DFT results

Crystal, Space group, System, Theory, Average volume per atom [Å3/atom], measured
TiMn2, Fd-3m, spins up-up-down-down, PBEsol, 12.2, TiMn2 (P63/mmc): volume = 13.38 Å³/atom (diffraction)